Calculated properties

compound  space group  case  method  remark  result  experiment
MgLu2GeO6  R3  -  GGA-PBEsol  -  volume per atom 11.1 Å³ per atom  -
Ca6HfO8  Fm-3m  -  HSE06 hybrid DFT  -  computed band gap 5.85 eV  -
Eu2Pd3  Immm  -  PBEsol+SOC  -  total magnetic moment per atom 2.73 μB/atom  -
LiNbOsPb  F-43m  -  SCAN  -  volume per atom 16.1 Å³ per atom  -
Nb4C3N  P4/mmm  -  MS0  -  mean density of states in a window of roughly ±0.2 eV centred on EF 0.377 states/eV per atom  -
W3MoRu2  Cmmm  -  PET-OMAD-S (machine-learned potential)  -  min. optical phonon freq. at Γ (imag. as negative) -61.88 cm^-1  -
HfTiTaPd  P4mm  -  MS2  doubtful: it includes the strain energy of another functional's geometry  formation energy -0.31 eV/atom  -
TiCo2Ge  Fm-3m  under biaxial strain of +1% in the (110) plane  r2SCAN meta-GGA  -  total magnetic moment per atom 0.50 μB/atom  unstrained TiCo2Ge (L2_1 Heusler, Fm-3m): saturation moment per atom 0.485 μB (5 K, SQUID magnetometry)
MgYCu3Ag  R3m  -  HSE06 hybrid DFT  -  min. optical phonon freq. at Γ (imag. as negative) 88.23 cm^-1  -
SiSSe  C2/m  -4.5% biaxial strain parallel to (001), zero out-of-plane strain  vdW-DF3-opt1  doubtful: it relaxed to a cell whose proportions differ from the given one's by over 8%  strain energy 28.11 meV per atom; mean in-plane stress σ∥ (positive = tensile) -4.321 GPa  -
aluminium (Al)  Cmcm  -  rev-vdW-DF2  -  min. optical phonon freq. at Γ (imag. as negative) 131.9 cm^-1  -
CdBe3STe3  R3m  -  PET-MAD-S 1.6 (machine-learned potential)  -  G_Hill 30.42 GPa; Young's modulus (Voigt–Reuss–Hill average) 77.38 GPa; elastic stiffness coefficient c11 99.09 GPa; elastic stiffness coefficient c12 31.02 GPa; elastic stiffness coefficient c13 34.89 GPa; elastic stiffness coefficient c33 109.8 GPa  -
TaAg2  Cmcm  -  HSE06 hybrid DFT  -  mean density of states in a window of roughly ±0.4 eV centred on EF 0.428 states/eV per atom; G_Hill 43.48 GPa; Young's modulus (Voigt–Reuss–Hill average) 118.3 GPa; Γ-point frequency of the computational cell's topmost phonon branch 178.3 cm^-1; Poisson's ratio νH in the Hill approximation 0.361; longitudinal sound velocity vl (polycrystalline) 3.974 km s⁻¹  -
Ag3PS4  P-43m  +1.5% biaxial strain in the (111) plane  GGA-PBEsol  without LO-TO splitting  maximum zone-center phonon frequency (no LO-TO splitting) 459 cm^-1  -
Ca3PBr3  Pm-3m  -1% uniaxial strain parallel to [001]  r2SCAN meta-GGA  without LO-TO splitting  maximum zone-center phonon frequency (no LO-TO splitting) 242 cm^-1  -
Ag2HfI6  R-3  on the lattice of Na2HfI6  PET-OMat-S+D3(BJ) (machine-learned potential)  without LO-TO splitting  maximum zone-center phonon frequency (no LO-TO splitting) 136 cm^-1  -